{"compound": "trigonal C2 Cs2 Pt1(11-20) surface", "space_group": "#164", "system": "8.4 Å slab", "method": "HSE06@PBE", "electron affinity [eV]": 1.40}
{"compound": "layered hexagonal AlN", "system": "gallium incorporated on the aluminum sublattice (Ga_Al), substituted fraction x = 1/16", "method": "PBE", "a-axis length [Å]": 3.313, "lattice constant c [Å]": 4.226, "mean dopant–neighbour distance over the 5 closest atoms [Å]": 2.038, "ΔV_atom/V_atom [%]": 0.999}
{"compound": "monoclinic ordered In0.6Ga0.4P0.2As0.8", "space_group": "#8", "system": "neutral indium monovacancy (V_In) (next to 3 As and 1 P), 30 atoms per supercell, pure elements as reference", "method": "PBE", "E_form [eV]": 3.00}
{"compound": "monoclinic Hf1 Se4 Sn1", "space_group": "#12", "system": "2D sheet, 1 layer thick", "method": "PBE+D3(BJ)", "energy of cleavage [J/m^2]": 0.37}
{"compound": "tetragonal ordered In0.5Ga0.25Al0.25N", "space_group": "#82", "system": "neutral aluminum-on-gallium antisite defect (Al_Ga), 32 atoms per supercell, pure elements as reference", "method": "PET-OMat-S (machine-learned potential)", "E_form [eV]": -1.86}
{"compound": "α-LiH2N", "space_group": "#82", "system": "neutral lithium monovacancy (V_Li) (4-fold site), 32 atoms per supercell, pure elements as reference", "method": "r2SCAN", "remark": "doubtful: it includes the strain energy of another functional's geometry", "E_form [eV]": 3.96}
{"compound": "Hg2Zn3Te2SSe2", "space_group": "Cm", "method": "PET-OMat-S (machine-learned potential)", "alloy formation enthalpy from the R3m parent compounds Hg2Zn3S3Se2 and Hg2Zn3Te3Se2 [meV atom⁻¹]": 15.94}
{"compound": "α-cristobalite SiO2", "space_group": "#92", "method": "PBE", "a-axis length [Å]": 5.092, "lattice constant c [Å]": 7.113, "observed": "a = 4.978, c = 6.948 Å (single crystal, single-crystal X-ray diffraction)"}
{"compound": "rhombohedral Fe1 Mg1 O2(11-20) surface", "space_group": "#166", "system": "8.9 Å slab", "method": "PBEsol", "D(E) averaged from about 0.2 eV below to about 0.2 eV above E_F [states/eV per atom]": 0.204, "spin polarization ratio near the Fermi energy [%]": -96.54, "highest spin magnetic moment among all atomic sites [μB]": 3.600}
{"compound": "orthorhombic ordered In0.5Al0.5P0.5As0.5", "space_group": "#25", "system": "sulfur incorporated on the phosphorus sublattice (S_P), 12.5% S doping, -1.5% biaxial strain in the (001) plane ({001} in the parent tetragonal cell)", "method": "PBE", "a-axis length [Å]": 4.044, "b-axis lattice constant [Å]": 4.072, "lattice constant c [Å]": 5.977, "mean dopant–neighbour distance over the 4 closest atoms [Å]": 2.565, "ΔV_atom/V_atom [%]": 0.771}
{"compound": "argutite (GeO2)", "system": "neutral oxygen interstitial (O_i), in-plane strain: -2% biaxial, plane: (001), cell size: 24 atoms, μ_Ge at the Ge-rich limit", "method": "PBEsol", "remark": "doubtful: it includes the strain energy of another functional's geometry", "E_form [eV]": 6.10}
{"compound": "monoclinic Al1 Co8 Ta3", "space_group": "#12", "method": "PBE", "D(E) averaged from about 0.4 eV below to about 0.4 eV above E_F [states/eV per atom]": 0.700}
{"compound": "tetragonal Cu2 F5 Na3(1 1 0) surface", "space_group": "#139", "system": "9.5 Å slab", "method": "PBE+U+D3(BJ)", "electron affinity [eV]": 3.34}
{"compound": "rhombohedral C1 Hf1 N1 Nb1", "space_group": "#160", "method": "PBEsol", "a-axis length [Å]": 3.167, "lattice constant c [Å]": 15.60, "density [g/cc]": 10.94, "average distance from each atom to its closest neighbor [Å]": 2.229, "min. internuclear distance [Å]": 2.208}
{"compound": "TiSiN2O", "space_group": "P21", "method": "PBE", "remark": "doubtful", "hole effective mass m_h* harmonically averaged over directions [m₀]": 2.388}
{"compound": "tetragonal ordered Mg0.5Cd0.5GeAs2", "space_group": "#82", "method": "LDA", "isotropic shear modulus μ (Hill approximation) [GPa]": 27.61, "Young's modulus (Voigt–Reuss–Hill average) [GPa]": 72.37, "ω_max(Γ) of the simulation cell [cm-1]": 306.0, "Poisson's ratio (Voigt–Reuss–Hill average)": 0.310, "polycrystalline longitudinal sound velocity [km s⁻¹]": 4.507, "transverse sound velocity v_t of the polycrystalline aggregate [km s⁻¹]": 2.363}
{"compound": "trigonal As1 Cd2 Mg1 P1", "space_group": "#156", "method": "PBEsol", "lowest zone-centre optic mode frequency (negative when imaginary) [cm-1]": 72.65}
{"compound": "hexagonal Mg2 O12 Pb1 S3", "space_group": "#176", "method": "LAK", "hole effective mass m_h* harmonically averaged over directions [m₀]": 2.504}
{"compound": "WMoS3Te", "space_group": "P3m1", "method": "revTPSS", "theoretical electronic gap between occupied and empty levels [eV]": 0.000}
{"compound": "LaRu2P2", "space_group": "I4/mmm", "system": "(101) surface, 11.4 Å film", "method": "r2SCAN", "D(E) averaged from about 0.2 eV below to about 0.2 eV above E_F [states/eV per atom]": 0.636}
{"compound": "monoclinic Mg1 O6 Sn5", "space_group": "#8", "system": "2D sheet, 2L", "method": "PBE+D3(BJ)", "energy of cleavage [J/m^2]": 0.52}
{"compound": "tetragonal Co1 Hf1 Ni1 Si2", "space_group": "#119", "system": "gallium incorporated on the silicon sublattice (Ga_Si), substituted fraction x = 1/10", "method": "r2SCAN+rVV10", "remark": "doubtful", "net magnetic moment of the simulation cell (spin only) [μB]": 5.682}
{"compound": "2H-WSSe", "space_group": "P63mc", "system": "sheet, 3 layers", "method": "PBE+D3(BJ)", "remark": "doubtful", "electron affinity [eV]": 3.30}
{"compound": "C15 TaV2", "system": "molybdenum incorporated on the tantalum sublattice (Mo_Ta), substituted fraction x = 1/8", "method": "PET-MAD-S 1.6 (machine-learned potential)", "ΔE_sub [eV]": 0.36}
{"compound": "β-FeB(0 0 1) surface", "space_group": "#62", "system": "5.9 Å slab", "method": "PBEsol", "work function Φ [eV]": 4.81, "observed": "FeB (Pnma): work function = 3.6 eV"}
{"compound": "orthorhombic Si8 Ta1 Ti3", "space_group": "#38", "system": "antimony incorporated on the silicon sublattice (Sb_Si) (next to 4 Si, 1 Ta and 3 Ti), Sb doping level: 12.5%", "method": "r2SCAN", "D(E) averaged from about 0.4 eV below to about 0.4 eV above E_F [states/eV per atom]": 0.449}
{"compound": "orthorhombic In1 N2 Y1", "space_group": "#44", "system": "cadmium incorporated on the yttrium sublattice (Cd_Y) (site 3 of 4), substituted fraction x = 1/8", "method": "r2SCAN+D3(BJ)-ATM", "remark": "doubtful: it includes the strain energy of another functional's geometry", "ΔE_sub [eV]": 5.75}
{"compound": "tetragonal ordered Ba0.75Sr0.25FCl", "space_group": "#107", "method": "PBE", "polycrystalline longitudinal sound velocity [km s⁻¹]": 3.898, "transverse sound velocity v_t of the polycrystalline aggregate [km s⁻¹]": 2.037, "elastic Debye temperature θ_D [K]": 237.5}
{"compound": "α-SnO", "space_group": "P4/nmm", "system": "sheet, 3 layers", "method": "PBE+D3", "valence band maximum below the vacuum level [eV]": 4.28, "observed": "SnO (P4/nmm): ionisation energy = 4.65 eV (film, p-type, measured in air, photoelectron spectroscopy in air)"}
{"compound": "cubic Ag1 Br6 In1 Rb2", "space_group": "#225", "method": "HSE06", "theoretical bandgap energy [eV]": 1.16}
{"compound": "TaWMo2P4", "space_group": "Amm2", "system": "neutral W-on-Mo antisite (site 1 of 2), 24-atom cell", "method": "r2SCAN", "D(E) averaged from about 0.4 eV below to about 0.4 eV above E_F [states/eV per atom]": 0.418}
{"compound": "ZrTiO4", "space_group": "C2/m", "system": "Sb substituting for Ti, 1 in 6", "method": "PBEsol", "a-axis length [Å]": 10.92, "b-axis lattice constant [Å]": 3.906, "lattice constant c [Å]": 7.820, "mean dopant–neighbour distance over the 6 closest atoms [Å]": 2.010, "ΔV_atom/V_atom [%]": 1.734}